{"formula": "orthorhombic C₂Nb₆Ni₃V₃", "sg": "Imm2", "xc": "r2SCAN meta-GGA", "calculated density [g cm⁻³]": 7.91, "energy relative to competing phases [meV atom⁻¹]": -6, "cohesive energy per atom [eV/atom]": 6.22, "total DOS at the Fermi energy [per eV per atom]": 0.60}
{"formula": "Ac4Pt3Te", "sg": "P63/mmc", "xc": "r2SCAN+rVV10", "net magnetic moment μ [μ_B/atom]": 0.00}
{"formula": "TlGaSe2", "sg": "I4/mcm", "xc": "G₀W₀@r2SCAN (with r2SCAN's spin-orbit coupling added)", "calculated minimum direct band gap (G0W0+SOC) [eV]": 1.35, "calculated difference between the direct and fundamental band gaps (G0W0+SOC) [eV]": 0.00}
{"formula": "orthorhombic N₆WZr₃", "sg": "Iba2", "xc": "r2SCAN meta-GGA", "V/N [Å³/atom]": 12.7}
{"formula": "TaNi5", "sg": "Cmmm", "xc": "RPA on RPBE's orbitals, for r2SCAN+rVV10's lowest face", "γ_RPA [J m-2]": 2.47}
{"formula": "orthorhombic distrontium cerium oxide", "sg": "Pbam", "xc": "r2SCAN+rVV10", "bulk modulus K [GPa]": 107}
{"formula": "CaHf3N4", "sg": "I4/mmm", "xc": "r2SCAN+rVV10", "ΔH_f [eV/atom]": -1.89}
{"formula": "NaLiCdO2", "sg": "C2/m", "xc": "the study of doping limits (r2SCAN, against HSE06's band edges)", "n-type doping limit below the conduction band minimum [eV]": 0.319, "E_F − E_V at the p-type doping limit [eV]": 0.67}
{"formula": "(101̄0) hexagonal AlN₃Ti₄ surface", "sg": "P6₃/mmc", "xc": "PET-MAD, on structures that it relaxed and DFT didn't", "remark": "on (10−10), with the saddle 0.54 eV below the gas", "energy barrier for dissociating gaseous N₂ on the surface from a machine learning force field (MLFF), with structures optimised by the same model [eV]": 0.00}
{"formula": "monoclinic ordered LaI₀.₅Cl₂.₅", "sg": "Cm", "xc": "HSE06 hybrid DFT", "calculated band gap [eV]": 4.73}
{"formula": "orthorhombic Lu₃O₇Sb", "sg": "Cmcm", "xc": "r2SCAN meta-GGA", "bulk modulus K [GPa]": 175}
{"formula": "orthorhombic CaGeMg", "sg": "Pnma", "xc": "r2SCAN meta-GGA", "V/N [Å³/atom]": 23.1}
{"formula": "(0001) rhombohedral Dy₆O₁₂W surface", "sg": "R3̄", "xc": "HSE06, as a correction to r2SCAN+rVV10", "remark": "4f levels left out", "ionisation potential at the HSE06 level [eV]": 7.05, "E_vac − E_CBM (HSE06, most stable face) [eV]": 2.62}
{"formula": "monoclinic OsSi₂Th₂", "sg": "C2/m", "xc": "r2SCAN+rVV10", "net magnetic moment μ [μ_B/atom]": 0.00}
{"formula": "(101̄4) rhombohedral ordered Hf₀.₅Zr₀.₅C surface", "sg": "R3̄m", "xc": "r2SCAN meta-GGA", "remark": "on (10−14), O next to Hf, H to C and Hf", "activation barrier E_a for H₂O(ads) dissociation calculated with the r2SCAN functional [eV]": 0.29, "r2SCAN saddle-point energy for H₂O dissociation [eV]": -0.41}
{"formula": "orthorhombic CdSe₄TeZn₄", "sg": "Imm2", "xc": "DD-RSH-CAM with spin-orbit coupling", "calculated DD-RSH-CAM minimum direct gap minus fundamental gap [eV]": 0.00}
{"formula": "(110) γ-titanium monoaluminide surface", "sg": "P4/mmm", "xc": "r2SCAN+rVV10", "vacuum work function [eV]": 4.05}
{"formula": "triclinic Al₈In₃LuP₁₂", "sg": "P1", "xc": "a fit to the RPA's screening (on r2SCAN's bands)", "inverse screening length [Å⁻¹]": 1.20}
{"formula": "orthorhombic Ca₂₃CuO₃₂Sn₄", "sg": "Amm2", "xc": "r2SCANh", "remark": "the magnetic order is undecided", "net magnetic moment μ [μ_B/atom]": 0.02}
{"formula": "pyrochlore yttrium digermanate", "sg": "Fd3̄m", "xc": "r2SCAN for the defects, against the other code's G0W0 band edges", "p-type Fermi-level pinning energy relative to the G₀W₀ valence band maximum [eV]": 1.83, "depth of the n-type pinning level below the G₀W₀ quasiparticle CBM [eV]": 0.86}
{"formula": "CaBiS2I", "sg": "C2/m", "xc": "an optimally tuned hybrid with spin-orbit coupling", "calculated band gap [eV]": 2.47}
{"formula": "Ca3Ga2P4", "sg": "C2/c", "xc": "HSE06 hybrid DFT", "calculated lowest direct bandgap [eV]": 1.79}
{"formula": "(001) orthorhombic CaGaZn₂ surface", "sg": "Pnma", "xc": "RPBE", "remark": "relaxed again to a volume 9% larger than its try's", "RPBE ΔE_ads(*N) [eV]": -0.11}
{"formula": "(001) monoclinic ErHOSe surface", "sg": "P2₁/m", "xc": "band alignment in G0W0 (on r2SCAN's bands)", "remark": "about 0.7 eV more on a face of like energy; 4f levels left out", "ionisation potential of the most stable crystal face from one-shot GW [eV]": 5.63, "E_vac − E_CBM (G_0W_0) [eV]": 1.75}
{"formula": "monoclinic As₃Ba", "sg": "C2/m", "xc": "r2SCAN+rVV10", "lowest antisite pair formation energy [eV]": 2.37}
{"formula": "monoclinic Cu₂Te₄Tl₂Zr", "sg": "C2/m", "xc": "r2SCAN+rVV10", "ΔH_f [eV/atom]": -0.51}
{"formula": "(001) tetragonal BiMgZr surface", "sg": "P4/nmm", "xc": "the study of adsorption in HSE06 (starting from r2SCAN's structures)", "CO adsorption energy (HSE06) [eV]": -0.454}
{"formula": "tetragonal ditantalum boride", "sg": "I4/m", "xc": "r2SCAN meta-GGA", "V/N [Å³/atom]": 13.6, "experiment": "Ta2B (I4/mcm): volume 13.56 Å³/atom (diffraction)"}
{"formula": "tetragonal GaSc₄Te", "sg": "P4/nmm", "xc": "r2SCAN+rVV10", "shear modulus G [GPa]": 44, "elastic modulus [GPa]": 110}
{"formula": "orthorhombic C₂Li₂MnO₆", "sg": "Fdd2", "xc": "HSE06 hybrid DFT", "V/N [Å³/atom]": 11.7}
{"formula": "monoclinic N₆ScZr₅", "sg": "C2/m", "xc": "r2SCAN meta-GGA", "net magnetic moment μ [μ_B/atom]": 0.00}
{"formula": "orthorhombic Ir₃O₈Ru", "sg": "Immm", "xc": "r2SCAN meta-GGA", "Wulff shape elongation": 1.03, "flatness of the equilibrium crystal shape": 1.022, "Wulff area fraction of the main facet family [%]": 49, "Wulff-averaged surface energy [J m-2]": 1.80, "formation energy of a 5 nm nanoparticle [eV/atom]": -0.860, "Wulff crystal sphericity": 0.91}